Simulation summary

According to SevenNet-0+D3(BJ) (machine-learned potential), antimony trisulfide (R-3m, #166) has a volume of 23.6 Å³ per atom. As measured, Sb2S3 (Pnma) has a volume of 24.37 Å³/atom (diffraction).
At the DFT (PBE) level, niobium pentoxide (Cmmm, #65) (under uniaxial strain of +2.4% in the [100] direction) shows a volume of 14.2 Å³ per atom. Experimentally, unstrained Nb2O5 (C2/c) has a volume of 11.91 Å³/atom (diffraction).
At the HSE06@PBE level, Ge5SiN8 (F-43m, #216) shows a calculated smallest direct gap of 3.039 eV.
At the PET-OMat-S (machine-learned potential) level, TiGe (F-43m, #216) (lattice parameters set to SnGe values) shows a longitudinal speed of sound in a polycrystal of 2.761 km/s, a transverse speed of sound in a polycrystal of 0.307 km/s and an elastic Debye temperature of 33.68 K.